Calculated properties

Experiment gives FeSO4·H2O (C2/c) a bulk modulus of 45.2 GPa (high-pressure XRD).
Task: estimate the PBE+U, Reuss's bound, as under hydrostatic pressure result for szomolnokite (FeSO4·H2O).
Answer: B_0 42 GPa

In the lab, Ti3GeC2 (P63/mmc) shows a bulk modulus of 197 GPa (powder, diamond-anvil X-ray diffraction).
Q: What does B3LYP give for Ti3GeC2 in P6_3/mmc?
A: The B_0 is 174 GPa.

In experiments on NaNiO2 (C2/m), the bulk modulus is 119.6 GPa (monoclinic Jahn-Teller distorted layered, 290 K, high-pressure neutron powder diffraction).
Q: What does r2SCAN0 give for O'3-NaNiO2 in C2/m?
A: The B_0 is 137 GPa.

When BaO (Fm-3m) is measured, the bulk modulus is 66.2 GPa (6-coordinated).
Task: estimate the optB88-vdW result for rock-salt BaO.
Answer: B_0 76 GPa

When YAlO3 (Pnma) is measured, the bulk modulus is 192 GPa.
Task: estimate the revTPSS result for YAlO3 in Pnma.
Answer: B_0 199 GPa

Experimentally, PbS (Fm-3m) has a bulk modulus of 52.9 GPa.
Q: What does rev-vdW-DF2 give for galena (PbS) in Fm-3m?
A: The B_0 is 57 GPa.

Measurements on TmTe (Fm-3m) find a bulk modulus of 38 GPa (single crystal, 300 K, from (c11+2c12)/3).
Q: What does PBEsol give for rock-salt TmTe in Fm-3m (4f electrons in the valence)?
A: The B_0 is 46 GPa.

As measured, TiC (Fm-3m) has a bulk modulus of 241 GPa (single crystal, 298 K).
Task: estimate the optB88-vdW result for rock-salt TiC in Fm-3m.
Answer: B_0 254 GPa

In the lab, Ag (Fm-3m) shows a bulk modulus of 105 GPa (adiabatic).
Q: What does PBEsol give for Ag?
A: The B_0 is 119 GPa.

Task: estimate the r2SCANh result for half-Heusler CoHfSb.
Answer: B_0 159 GPa

Experimentally, BN (F-43m) has a bulk modulus of 400 GPa (cubic).
Task: estimate the PET-OMAD, Reuss's bound at 300 K, on a structure that the potential relaxed and DFT didn't result for BN in F-43m.
Answer: B_0 351 GPa

In the lab, Mo2N (phase not stated) shows a bulk modulus of 301 GPa.
Task: estimate the PBE+U result for Mo2N in I41/amd.
Answer: B_0 117 GPa

Measurements on MgCaSiO4 (Pnma) find a bulk modulus of 113 GPa (monticellite, 300 K).
Q: What does PBE+D3 give for monticellite (MgCaSiO4)?
A: The B_0 is 106 GPa.

Measurements on TiMgO3 (R-3) find a bulk modulus of 161 GPa (single crystal, high-pressure single-crystal X-ray diffraction).
Task: estimate the HSE06 result for geikielite (TiMgO3) in R-3.
Answer: B_0 181 GPa

Q: What does vdW-DF2 give for post-perovskite PtCaO3?
A: The B_0 is 135 GPa.

Experimentally, YbS (Fm-3m) has a bulk modulus of 72 GPa.
Q: What does revPBE+D3 give for rock-salt YbS?
A: The B_0 is 69 GPa.

Measurements on K2CaC2O6 (R-3m) find a bulk modulus of 46.9 GPa (single crystal, 295 K, single-crystal and powder synchrotron XRD in a diamond anvil cell).
Q: What does vdW-DF-cx give for buetschliite (K2CaC2O6)?
A: The B_0 is 48 GPa.

Task: estimate the RPBE result for BaV2O6·H2O in P2_12_12_1 (remark: it relaxed far from the starting structure).
Answer: B_0 15 GPa

When Mn5Si3O12 (Ia-3d) is measured, the bulk modulus is 151.6 GPa (garnet (blythite), isothermal, high-pressure X-ray diffraction).
Q: What does r2SCANh give for Mn5Si3O12 in Ia-3d?
A: The B_0 is 158 GPa.

Experimentally, NaSi3BO8 (P-1) has a bulk modulus of 68.7 GPa (triclinic feldspar, B ordered in T1o, high-pressure powder X-ray diffraction).
Task: estimate the PBEsol result for reedmergnerite (NaSi3BO8).
Answer: B_0 69 GPa

In experiments on SrF2 (Fm-3m), the bulk modulus is 69.9 GPa (300 K, from single-crystal elastic constants).
Q: What does optB86b-vdW give for cubic SrF2 in Fm-3m?
A: The B_0 is 72 GPa.

When MnWO4 (P2/c) is measured, the bulk modulus is 131 GPa (single crystal, high-pressure single-crystal diffraction of Macavei and Schulz).
Q: What does vdW-DF2 give for MnWO4 in P2/c?
A: The B_0 is 114 GPa.

Measurements on SnSe (Pnma) find a bulk modulus of 31 GPa (isothermal).
Task: estimate the PBE result for alpha-SnSe in Pnma.
Answer: B_0 23 GPa

Task: estimate the AM05 result for Bi2Ge3O9 in P6_3/m.
Answer: B_0 39 GPa